Calculated properties

At the SCAN level, BiNa2SbO6 (space group R3) (-0.5% isotropic strain within the (0001) plane) shows a calculated band gap of 2.15 eV. Experimentally, CoSi2 (Fm-3m) has a Young's modulus of 160 GPa. At the DFT (PBE) level, CoSi2 (space group I4/mmm) shows a density of states at the Fermi level of 0.293 states/eV per atom, a mean Fermi velocity of 6.796 10⁵ m/s, a shear modulus (Hill average) of 74.11 GPa, a Young's modulus (Hill average) of 194.3 GPa, an energy relative to the fluorite structure of 359.0 meV/atom and a Poisson's ratio (Hill average) of 0.311. At the MACE-MPA-0 (machine-learned potential) level, ScLaO3 (space group P3m1) (remark: without LO-TO splitting) shows a highest zone-center phonon frequency of 560 cm⁻¹. In the lab, unstrained Sr3Ru2O7 (I4/mmm) shows a volume of 12.96 Å³/atom (diffraction). At the SevenNet-l3i5 (machine-learned potential) level, Sr3Ru2O7 (space group I4/mmm) (-1.5% uniaxial strain along [110]) shows a volume of 13.5 Å³ per atom. At the rev-vdW-DF2 level, PtTiS2Se2 (space group P2/m) shows a lowest optical phonon at the zone centre (negative if imaginary) of -195.5 cm⁻¹. At the DFT (PBEsol) level, LaCa2 (space group Fd-3m) shows a lowest optical phonon at the zone centre (negative if imaginary) of -32.54 cm⁻¹. According to MACE-MPA-0+D3(BJ) (machine-learned potential), LaScAl2O6 (space group P-3m1) has a shear modulus (Hill average) of 63.46 GPa, a Young's modulus (Hill average) of 167.9 GPa, an elastic constant C11 of 194.4 GPa, an elastic constant C12 of 119.8 GPa, an elastic constant C13 of 138.4 GPa and an elastic constant C33 of 268.1 GPa. At the RPBE level, Ti5HfN6 (space group C2/m) shows a density of states within about 0.4 eV of the Fermi level of 0.440 states/eV per atom. At the DFT (PBEsol) level, NiPt7Ge3Si5 (space group Pm) (-1.2% isotropic strain within the (001) plane) shows a lattice constant a of 5.498 Å, a lattice constant b of 3.559 Å, a lattice constant c of 12.17 Å, a density of 12.43 g/cm³, a mean distance to the nearest neighbour of 2.408 Å and a shortest distance from Pt to its first shell of neighbours of 2.391 Å. According to DFT-LDA, Ga2La (space group P6/mmm) (lattice fixed to that of LaCu2) has a density of states within about 0.2 eV of the Fermi level of 0.611 states/eV per atom and a mean Fermi velocity of 4.231 10⁵ m/s. According to DFT (PBE), TiW (space group P21/m) (lattice fixed to that of WMo) has a density of states within about 0.2 eV of the Fermi level of 1.178 states/eV per atom and a mean Fermi velocity of 3.420 10⁵ m/s. According to LAK, ZrHf3O8 (space group C2/m) has a calculated band gap of 4.28 eV. At the DFT (r2SCAN) level, TlSe (space group P63/mmc) (-0.5% isotropic strain within the (0001) plane) shows a density of states within about 0.2 eV of the Fermi level of 0.497 states/eV per atom, a mean Fermi velocity of 5.750 10⁵ m/s, an energy relative to the unstrained cell of 0.151 meV/atom and a mean in-plane stress, positive in tension of -0.291 GPa. According to LAK, Ir2PtPdSi4 (space group Pm) (+1.6% biaxial strain in the (001) plane) has a volume of 15.2 Å³ per atom. At the MACE-MPA-0 (machine-learned potential) level, ScPb2NbO6 (space group P4/mmm) shows a formation energy of -2.37 eV per atom. At the RPBE level, Ti2CN (space group R-3m) shows a calculated band gap of 0.00 eV.